Mg3N2 (space group #148) | DFT (r2SCAN) | magnetic moment: 0.00 μ_B/atom
PtPd14MnS16 (space group #5) | DFT (r2SCAN) | ρ_calc: 6.68 g/cm3 | atomization energy per atom: 4.04 eV per atom | electronic DOS g(E_F): 0.08 per eV per atom
LiZn2AlS4 (space group Pmn21), P on S's site | the study of a defect (r²SCAN, against HSE06's band edges) | E_form (mid-gap Fermi level, growth conditions favoring the defect): 1.10 eV
B1 LaN, spin polarisation off | DFT (r2SCAN) | mean atomic volume: 18.7 Å³ per atom; vs measured: LaN (Fm-3m): volume 18.30 Å³/atom (diffraction)
ZrMo2O8 (space group Pmn21) | hybrid DFT (HSE06) | minimum direct CB1–CB2 splitting near the CBM (HSE06, up to 5 eV): 0.15 eV
RuLaH5 (space group #71) | DFT (r2SCAN) | magnetic moment: 0.00 μ_B/atom
CuTa2O6 (space group Cmmm) | r²SCAN+U+rVV10 | ρ_calc: 8.30 g/cm3
ZrSr2GeO6 (space group #148) | DFT (r2SCAN) | high-frequency dielectric constant: 4.10 | minimum optical phonon frequency at q = 0: 26 1/cm | highest Γ-point phonon frequency including LO–TO splitting: 826 1/cm